Simulation summary

PET-OMat-S (machine-learned potential) run on ordered Zr₀.₅Ti₀.₅N in R3̄m, #166, (112̄0)-oriented surface, 9.3 Å film finished: surface formation energy = 2.34 J/m²
HSE06@PBE run on LiNaSe in F4̄3m, #216, (110)-oriented surface, 9.2 Å film (remark: doubtful: the cells may differ in a second way, such as a distortion that only some of them made, so their differences needn't come from the stated change) finished: ionization potential (IP) = 5.06 eV
PBE run on IrCoSi4 in R-3m, (11-20) surface, 5.8 Å film finished: work function Φ = 4.83 eV
LDA run on PbS₄Sn₃ in Pm3̄m, #221 finished: GH = 34.38 GPa, modulus of elasticity (Hill average) = 88.21 GPa, single-crystal elastic constant C11 = 167.0 GPa, single-crystal elastic constant C12 = 18.14 GPa, single-crystal elastic constant C44 = 19.29 GPa, isotropic Poisson ratio (VRH) = 0.283
r²SCAN+D3(BJ) run on NaLiSi4N6 in Cm finished: formation energy = -1.37 eV/atom
LDA run on 1T-PtTe₂, neutral hydrogen interstitial, 27-atom cell finished: mean density of states in a window of roughly ±0.4 eV centred on EF = 0.380 states/eV per atom
WC run on FeSb2 in Pnnm, (110) surface, 8.6 Å film (remark: doubtful: it includes the strain energy of another functional's geometry) finished: surface formation energy = 1.25 J/m²
mBJ run on monoclinic AlGaO₃ in C2/m, #12 finished: calculated largest eigenvalue gap in the neighborhood of the Fermi level = 5.456 eV, calculated gap between the highest occupied and lowest unoccupied levels = 5.456 eV; vs measured: AlGaO3 (alloy, R-3c): band gap = 6.45 eV (film, XPS energy-loss onset)
r²SCAN+rVV10 run on PtSTe₃Ti in Pm, #6, 2D sheet, 1 layer (remark: doubtful) finished: work function Φ = 4.47 eV
HSE06@PBE run on wurtzite TeZn finished: calculated lowest direct bandgap = 2.252 eV; vs measured: TeZn (P63mc): band gap = 2.3 eV (nanostructure, micro-photoluminescence of single nanowires at room temperature)
revTPSS run on ScSbTe3, sheet finished: ionization potential (IP) = 5.24 eV
LDA run on BiSb₃Te₆ in Cm, #8, neutral antimony interstitial, 30-atom cell finished: mean density of states in a window of roughly ±0.4 eV centred on EF = 0.269 states/eV per atom
PBEsol run on MoSi₆W₂ in C222, #21, (001)-oriented surface, 13.3 Å film (remark: doubtful: it includes the strain energy of another functional's geometry) finished: surface formation energy = 2.35 J/m²
PET-OMAD-S (machine-learned potential) run on ordered Ge₀.₁Si₀.₉ in R3m, #160 finished: single-crystal elastic constant C44 = 44.42 GPa
r2SCAN run on NbO₈Ti₂W in Immm, #71 (remark: doubtful: the average over energy may be far from the value at the Fermi level itself, and can even change the other way) finished: mean density of states in a window of roughly ±0.4 eV centred on EF = 0.479 states/eV per atom
PBEsol run on CoCuSi₂ in Pmc2₁, #26, (010)-oriented surface, 11.3 Å film finished: work function Φ = 4.09 eV
PBE run on BLaNNi in P4/nmm, #129 finished: mean density of states in a window of roughly ±0.2 eV centred on EF = 0.449 states/eV per atom
MACE-MPA-0 (machine-learned potential) run on spinel MgO₄Rh₂ in Fd3̄m, #227 finished: average volume per atom = 11.6 Å³/atom; vs measured: volume = 11.08 Å³/atom (diffraction)
PBE run on Li2CoTiO4 in C2/m, Ni substituting for Li, 8.33% Ni finished: total magnetic moment per cell = 19 μ_B, max. atomic spin moment ms = 2.433 μ_B
HSE06+D3(BJ) run on GdInN₂ in R3̄m, #166, (112̄0)-oriented surface, 5.2 Å film finished: ionization potential (IP) = 3.86 eV
MACE-MPA-0 (machine-learned potential) run on CuPt-ordered Ga2AsSb in R3m finished: formation energy = -0.22 eV/atom
r2SCAN run on CLi in Immm, #71, (010)-oriented surface, 4.8 Å film finished: ionization potential (IP) = 6.23 eV
PBE run on O₂Si, thin (101̄0)-oriented layer, about 7 Å thick, with Se for the outermost O finished: CBM depth below vacuum = 4.63 eV
PBE run on ordered Zn₀.₂₅Cd₀.₇₅O in Pm3̄m, #221 finished: mean density of states in a window of roughly ±0.4 eV centred on EF = 0.048 states/eV per atom, GH = 47.11 GPa, modulus of elasticity (Hill average) = 126.4 GPa, isotropic Poisson ratio (VRH) = 0.342, isotropic aggregate VP = 5.118 km/s, transverse wave speed cT in a polycrystalline solid = 2.510 km/s